Calculations on a neutral Te vacancy (site 1 of 6) in a sheet of Bi3SbTe6 (20-atom cell) with rSCAN yield an electron affinity of 4.52 eV.
Calculations on a (10-10) slab of 4H-carborundum (P6₃mc) (film thickness: 8.0 Å, termination: H) with PBE yield an electron affinity of 2.27 eV.
Calculations on GeSi₂N₄ (Pm) with PBE yield a mean electronic relative permittivity of 4.552 and a long-wavelength refractive index (mean over directions) of 2.134.
With PBE+D3, we obtain for the point defect N_O (site 7 of 8) in ordered Mg₀.₅Zn₀.₅O (P3m1) (12.5% N-doped) a calculated widest gap near the Fermi level of 0.938 eV and a calculated gap between filled and empty levels of 0.000 eV. Experiment gives Mg0.5Zn0.5O (alloy) a band gap of 4.5 eV (film, metastable solid solution).
With PBEsol, we obtain for a (100) slab of tetragonal zirconium oxide (thickness t = 7.2 Å) a surface energy of 1.11 J/m2. In experiments on ZrO2 (tetragonal, P42/nmc), the mean surface energy is 0.9 J/m² (powder, nanostructure, surface enthalpy, nanocrystalline, area from XRD crystallite size, oxide melt solution calorimetry).
Calculations on a (001) slab of galena (lead sulphide) (thickness t = 14.8 Å) with PBEsol yield a mean distance to the nearest neighbour of 2.818 Å, a distance between the film's outermost nuclei of 11.60 Å and a shortest distance between two atoms of 2.780 Å.
With PBE, we obtain for ScInSiGeO₇ (P1) a shear modulus (Hill average) of 53.98 GPa, a Young's modulus (Hill average) of 143.3 GPa, a highest zone-centre vibration of the computed cell of 1031 cm⁻¹ and an energy of mixing from ScInSi2O7 and ScInGe2O7 in the C2 structure of 5.623 meV/atom.
Calculations on the (100) surface of PtNiGe (Pmmn) (7.0 Å film) with MACE-MPA-0 (machine-learned potential) yield a surface energy of 1.11 J/m2.
With PBE, we obtain for PTaO₄ (Cmmm) a volume of 9.8 Å³/atom.
With LDA, we obtain for a (11-20) slab of magnesium metasilicate ilmenite (thickness t = 9.4 Å) an ionization potential of 7.00 eV.
With HSE06@PBE, we obtain for a (11-20)-cut slab of ordered Ga₀.₅Al₀.₅P (around 8 Å thick, {110} surface in the parent cubic setting, substitutional N on the outermost P sites) a calculated band gap of 1.00 eV.
Calculations on a (110) slab of ordered Sr₀.₅Ca₀.₅ (P4/mmm) (thickness t = 17.3 Å) with HSE06 yield a calculated band gap of 0.00 eV.
With PBE, we obtain for Zr substituting for In in HInO2 (Pmn21) (1 in 8) a lattice constant a of 3.361 Å, a lattice constant b of 4.698 Å, a lattice constant c of 5.399 Å, a mean distance from the doped site to its 6 nearest neighbours of 2.157 Å and a change in volume per atom of 2.392 %.
Calculations on a (11-20) slab of In₂PBi (R3m) (thickness t = 4.4 Å) with PBE yield a surface energy of 0.26 J/m2.
Calculations on a sheet of TiSe2 (under +3% of biaxial strain in its plane) with PBEsol+SOC yield a density of states within about 0.4 eV of the Fermi level of 0.267 states/eV per atom.
Calculations on a (11-20) slab of ordered Ge₀.₂₅Si₀.₇₅ (R3m) (film thickness: 3.9 Å, termination: H) with MS2 yield an electron affinity of 2.75 eV.
With PBEsol, we obtain for a (11-20) slab of BaPbS₂ (R-3m) (thickness t = 6.5 Å) an ionization potential of 3.60 eV.
Calculations on the (100) surface of PtNi5 (Cmmm) (5.4 Å film) with PBE yield a magnetic moment of 0.67 μB/atom.
Calculations on a (11-20) slab of Li₂Ag₂Cl₃Br (R3m) (thickness t = 5.7 Å) with PBEsol yield an electron affinity of 3.07 eV.
Calculations on a (111) slab of diamond cubic elemental silicon (Fd-3m) (film thickness: 9.4 Å, termination: H) with PBEsol yield an electron affinity of 3.78 eV.
Calculations on YAl₃P₄ (Cm) with MACE-MPA-0 (machine-learned potential) yield a highest zone-centre vibration of the computed cell of 391.7 cm⁻¹.
With SevenNet-l3i5 (machine-learned potential), we obtain for Ba₂CaB₂O₆ (C2/m) a volume of 14.4 Å³/atom. Measurements on it find a volume of 13.76 Å³/atom (diffraction).
With PBE, we obtain for the point defect Hg_Al in In₂GaAlP₄ (P3m1) (1 out of 4) a lattice constant a of 4.049 Å, a lattice constant c of 13.45 Å, a mean distance from the doped site to its 4 nearest neighbours of 2.556 Å and a change in volume per atom of 1.170 %.
Calculations on GaAlPSb (R3m) with PBEsol yield a lattice constant a of 4.098 Å and a lattice constant c of 40.33 Å.